DFT results

| crystal | space group | system | theory | remark | result | experimental value |
|---|---|---|---|---|---|---|
| CaLiBi | P4/nmm, tetragonal | - | PET-OMat-S (machine-learned potential) | - | isotropic shear modulus μ (Hill approximation) 23.02 GPa; Young's modulus (Voigt–Reuss–Hill average) 55.38 GPa; second-order elastic constant C11 69.23 GPa; second-order elastic constant C12 10.99 GPa; second-order elastic constant C13 19.77 GPa; second-order elastic constant C33 43.46 GPa | - |
| VGeO4 | I41md | - | SOGGA11 | - | largest local magnetic moment (spin contribution) 0.965 μ_B | - |
| PdSBr | C2/m | - | r²SCAN+rVV10 | doubtful | hole effective mass (harmonic mean over directions) 1.352 m₀ | - |
| Ag2CuIn4 | C2/m | at 1 GPa | PBEsol | - | volume 20.2 Å3/atom | - |
| SnPtS₄ | P3̄m1, trigonal | - | HSE06+D3 | - | volume 20.9 Å3/atom | - |
| Fe₇Pd | I4/mmm, tetragonal | - | r2SCAN | - | second-order elastic constant C13 150.8 GPa; second-order elastic constant C33 252.5 GPa; second-order elastic constant C44 97.19 GPa; largest local magnetic moment (spin contribution) 2.991 μ_B; VRH Poisson's ratio 0.323; longitudinal acoustic velocity (polycrystalline average) 5.749 km/s | - |
| Ca₂La₂Pd₂CuAg | Cm, monoclinic | at p = 1 GPa | PBEsol | - | density of states within about 0.2 eV of the Fermi energy 0.682 states/eV per atom | - |
| MgSc2HfN4 | P2/m | - | sX-LDA | - | calculated smallest direct gap 0.403 eV | - |
| In₂Al₃AsP₄ | R3m, rhombohedral | -1.6% isotropic strain within the (0001) plane | r2SCAN | - | hole effective mass (harmonic mean over directions) 0.298 m₀; E_strained − E_unstrained 6.317 meV atom⁻¹; mean in-plane normal stress in the tension-positive convention -2.811 GPa | - |
| NaCuZrS₃ | Cmcm, orthorhombic | - | r2SCAN | - | volume 19.5 Å3/atom | - |
| Sc₆CuAuAl₄ | I4/mmm, tetragonal | - | r²SCAN+rVV10 | - | density of states within about 0.4 eV of the Fermi energy 0.620 states/eV per atom | - |
| Pb₂HgSnS₄ | Pmm2, orthorhombic | - | PBEsol | doubtful | real refractive index (589 nm) 4.324 | - |
| Hf₃Pt | Pm3̄n, cubic | - | RPA@r²SCAN | - | ΔH_f -0.51 eV/atom | - |
| ScPtAgAl | F4̄3m, cubic | cell parameters taken from ScPtCuAl | HSE06 | - | density of states within about 0.2 eV of the Fermi energy 0.355 states/eV per atom; average Fermi velocity 7.198 10⁵ m/s; isotropic shear modulus μ (Hill approximation) 48.71 GPa; Young's modulus (Voigt–Reuss–Hill average) 134.6 GPa; second-order elastic constant C11 225.4 GPa; second-order elastic constant C12 171.1 GPa | - |
| Ca₂PtPdPb₄ | Amm2, orthorhombic | - | PET-MAD-S 1.6 (machine-learned potential) | doubtful: it relaxed to a cell whose proportions differ from the given one's by over 8% | bulk modulus B_0 56 GPa | - |
| RhB₂ | Pmmn, orthorhombic | - | r2SCAN | - | density of states within about 0.2 eV of the Fermi energy 0.446 states/eV per atom | - |
| Hf₂SnO | Cc, monoclinic | - | HSE06 | - | bulk modulus B_0 136 GPa | - |
| MnCo₂Ni₉ | P4/mmm, tetragonal | - | r2SCAN | - | ΔH_f -0.07 eV/atom | - |
| CaAu₄Ag₂ | I4/mmm, tetragonal | - | PET-OMAD-S (machine-learned potential) | - | bulk modulus B_0 107 GPa | - |
| LaCr₄Se₈ | R3̄m, rhombohedral | nonmagnetic calculation | r2SCAN | - | density of states within about 0.4 eV of the Fermi energy 1.505 states/eV per atom; E − E(FM start) 1886 meV per Cr atom | - |
| Na₂Ta₂Se₃S | P3m1, trigonal | - | PBEsol | - | ΔH_f -1.03 eV/atom | - |
| Ru₅Rh₃ | Im3̄m, cubic | - | MS-B86bl | - | calculated bandgap energy 0.00 eV | - |
| indium monoantimonide | Cmcm, orthorhombic | - | OFR2 | - | ΔH_f -0.06 eV/atom | InSb (F-43m): formation enthalpy = -7.44 kcal/mol, or -0.161 eV/atom (298 K) |
| Ti₃TaAl₂N₂ | P3̄m1, trigonal | P3̄m1 configuration, 0% heteroatomic pairs | r2SCAN | - | ΔH_f -1.18 eV/atom | - |
| LaY₅Bi₆ | C2/m, monoclinic | - | WC | - | density of states within about 0.4 eV of the Fermi energy 0.179 states/eV per atom | - |
| Ta3Cu2Al4 | C2/m | - | PET-OMAD-S (machine-learned potential) | - | isotropic shear modulus μ (Hill approximation) 75.32 GPa; Young's modulus (Voigt–Reuss–Hill average) 194.1 GPa; VRH Poisson's ratio 0.288; longitudinal acoustic velocity (polycrystalline average) 5.151 km/s; transverse wave speed c_T in a polycrystalline solid 2.809 km/s; Θ_D (elastic) 377.9 K | - |
| Mg₄SeSTe₂ | C2, monoclinic | - | PBEsol | - | calculated bandgap energy 2.29 eV | - |
| Cd₃ZnS₂Te₂ | Pm, monoclinic | - | HSE06 | - | mean Zn-site bond distance (CN = 4) 2.572 Å | - |
| Ti₃Ru | Fm3̄m, cubic | - | vdW-DF | doubtful: it includes the strain energy of another functional's geometry | ΔH_f -0.30 eV/atom | - |
| Hf₂Zr₂Se₇Te | Cm, monoclinic | - | optB88-vdW | - | density of states within about 0.4 eV of the Fermi energy 0.161 states/eV per atom | - |
| CdI2-type FeBr2 | P-3m1 | spins up-up-down | HSE06 | - | net magnetization 0.43 Bohr magnetons per atom | FeBr2 (P-3m1): saturation moment per atom = 1.416 μB (in a saturating field, 4.2 K, magnetization above the metamagnetic transition at 3.15 T) |
| Fe4IrMnSi2 | P-4m2 | - | PET-OMat-S (machine-learned potential) | - | second-order elastic constant C44 116.7 GPa; VRH Poisson's ratio 0.322; longitudinal acoustic velocity (polycrystalline average) 5.650 km/s; transverse wave speed c_T in a polycrystalline solid 2.894 km/s; Θ_D (elastic) 425.8 K | - |